Computed values

formula & symmetry & theory & remark & net magnetization [μB/atom] & expt. \\
\hline
delafossite CuFeO$_2$ & R$\bar{3}$m & r2SCANh & in its own antiferromagnetic order & 0.00 & saturation moment per atom = 1.25 μB (delafossite, rhombohedral, powder, in a saturating field, 8 K, pulsed-field magnetization) \\
pseudo-hollandite TlCr$_5$Se$_8$ & - & rev-vdW-DF2 & - & 0.21 & - \\